First-principles data

Calculations on monoclinic Ca2TiSnPN3 (space group Pm, #6) ((001)-plane biaxial strain: +2.4%) with PET-OMAD-S (machine-learned potential) yield an energy relative to the unstrained cell of 9.588 meV/atom and a mean in-plane stress, positive in tension of 4.348 GPa. With rev-vdW-DF2, we obtain for rhombohedral Zn3S2Se (space group R3m, #160) a hole mass (harmonic mean over directions) of 0.332 m_e. Calculations on orthorhombic AgPSe (space group Pnma, #62) ((001)-plane biaxial strain: +1.6%) with DFT-r2SCAN yield a longest distance from P to its first shell of neighbours of 2.404 Å and a strain normal to the (001) plane of -1.747 %. Calculations on trigonal CoRu (space group P-3m1, #164) with DFT-PBEsol (remark: doubtful) yield a net moment of 0.84 μB/atom. With PET-OMAD-S (machine-learned potential), we obtain for monoclinic La2Ir5PtCd (space group Cm, #8) a volume of 19.1 Å³/atom. Calculations on triclinic Cd2Zn2Hg2S3Se3 (space group P1, #1) (P1 ordered phase, 50% dissimilar pairs) with DFT-r2SCAN yield a volume of 25.1 Å³/atom. With r2SCAN+rVV10, we obtain for cubic Fe7Cu (space group Fm-3m, #225) (remark: doubtful: the average over energy may be far from the value at the Fermi level itself, and can even change the other way) a density of states within about 0.2 eV of the Fermi level of 0.830 states/eV per atom. With DFT-PBEsol, we obtain for monoclinic Y2Si2S7 (space group C2/m, #12) a mean electron mass of 0.41 m_e. Calculations on AgCuZnGeTe4 (space group I-4) with SevenNet-0 (machine-learned potential) yield an energy of formation of -0.22 eV/atom. Calculations on tetragonal CoNi2Ge (space group P4/mmm, #123) with DFT-r2SCAN yield a volume of 11.1 Å³/atom. With r2SCAN+SOC, we obtain for Np (space group P4/nmm) (+3.6% biaxial strain in the (001) plane) a density of states within about 0.2 eV of the Fermi level of 2.932 states/eV per atom, a mean Fermi velocity of 1.423 10⁵ m/s and a mean in-plane stress, positive in tension of 12.31 GPa. With DFT-HSE06, we obtain for trigonal BAl2P2As (space group P3m1, #156) an energy of formation of -0.38 eV/atom. Calculations on β-O (space group R-3m) with N12 yield a largest spin moment on one atom of 0.843 μB. Calculations on distorted-rutile NbO2 (space group I4_1/a, #88) ([001], [110] shear strain component = +1.2%) with DFT-r2SCAN yield a lowest optical phonon at the zone centre (negative if imaginary) of 72.02 cm⁻¹. With DFT-PBEsol, we obtain for orthorhombic B5N4As (space group Imm2, #44) a density of states within about 0.2 eV of the Fermi level of 0.050 states/eV per atom. With rVV10, we obtain for triclinic C12H12N2Te2 (space group P-1, #2) a volume of 11.3 Å³/atom. Measurements on it find a volume of 11.63 Å³/atom (93 K, diffraction). With MGGAC, we obtain for delta-UO3 a theoretical band gap of 1.68 eV. In the lab, it shows a band gap of 2.17 eV (experimental value quoted from Idriss). Calculations on trigonal BaPbAu2As2 (space group P-3m1, #164) with MVS yield a density of states within about 0.2 eV of the Fermi level of 0.123 states/eV per atom. Calculations on alpha-Ga2O3 (+2.4% equibiaxial strain in (10-10), other strain components zero) with DFT-r2SCAN yield a theoretical band gap of 2.91 eV. Experiment gives unstrained Ga2O3 (α, corundum, R-3c) a band gap of 5.1 eV. Calculations on trigonal Hf4TaSe5Te5 (space group P3m1, #156) with r2SCAN-L yield a density of states within about 0.4 eV of the Fermi level of 0.291 states/eV per atom. Calculations on BaP2O4H4 (space group Ccce) with BLYP+D3(BJ) (remark: doubtful: it relaxed to a cell whose proportions differ from the given one's by over 8%) yield a theoretical band gap of 4.54 eV. With DFT-PBEsol, we obtain for trigonal W2RuCo2Si4 (space group P3m1, #156) a volume of 14.3 Å³/atom. With SevenNet-l3i5 (machine-learned potential), we obtain for orthorhombic MnFePtCo (space group Imm2, #44) a volume of 12.0 Å³/atom. With EAM (force field), we obtain for rhombohedral Co4Cu3 (space group R-3m, #166) (remark: without LO-TO splitting) a top optical phonon of 298 cm-1. Calculations on SmSnO (space group P4/nmm) (on the lattice of LuSnO) with MACE-MPA-0 (machine-learned potential) yield an elastic constant C44 of 15.44 GPa, a Poisson's ratio (Hill average) of 0.374, a longitudinal speed of sound in a polycrystal of 4.186 km/s, a transverse speed of sound in a polycrystal of 1.878 km/s and an elastic Debye temperature of 235.6 K. With TASK, we obtain for AgCd2AlSe4 (space group I-42m) a mean electron mass of 0.18 m_e. With DFT-r2SCAN, we obtain for rhombohedral Pt2Au3 (space group R-3m, #166) (P = 8 GPa) a volume of 16.0 Å³/atom. Calculations on Sc2In2P3F3 (space group C2) with BEEF-vdW (remark: doubtful: it includes the strain energy of another functional's geometry) yield an energy of formation of -1.73 eV/atom. With DFT-PBEsol, we obtain for orthorhombic In4BP4Sb (space group Imm2, #44) (remark: without LO-TO splitting) a top optical phonon of 463 cm-1. Calculations on BaSrRhH5 (space group Imm2) (+2.4% uniaxial strain along [100], other dimensions held) with vdW-DF-cx (remark: doubtful) yield a hole mass (harmonic mean over directions) of 1.965 m_e. With PET-OMat-S (machine-learned potential), we obtain for Ta3W3Mo2 (space group Immm) (-2.4% uniaxial strain along [001]) an energy relative to the unstrained cell of 7.102 meV/atom and a uniaxial stress, positive in tension of -5.683 GPa. Calculations on monoclinic C12H6N2O2S2 (space group P2_1/c, #14) (P = 4 GPa) with r2SCAN0 yield a theoretical smallest direct gap of 2.231 eV.